| compound | symmetry | theory | result | experiment |
|---|---|---|---|---|
| monoclinic GaB₃As₂PSb | Cm | HSE12s | calculated Eg^dir 0.405 eV; reciprocal of the direction-averaged inverse hole effective mass 0.221 m_0 | - |
| monoclinic AgIn | C2/m | DFT (PBEsol) | softest optical mode frequency at q = 0 (negative if unstable) 66.13 1/cm | - |
| tetragonal NbAl₂Mn₃ | P4/mmm | DFT (PBEsol) | electronic DOS in a window of about ±0.2 eV centered on the Fermi energy 0.863 states/eV per atom; spin polarization near the Fermi level -81.89 %; modulus of rigidity (Hill average) 83.47 GPa; VRH-averaged elastic modulus E 216.7 GPa; C11 279.9 GPa; C12 137.6 GPa | - |
| tetragonal Hg₂GeTe₄ | I4̄ | HSE06 hybrid DFT | calculated Eg 0.8 eV | band gap 0.4 eV (polycrystal, Goldsmid-Sharp estimate from the measured Seebeck maximum) |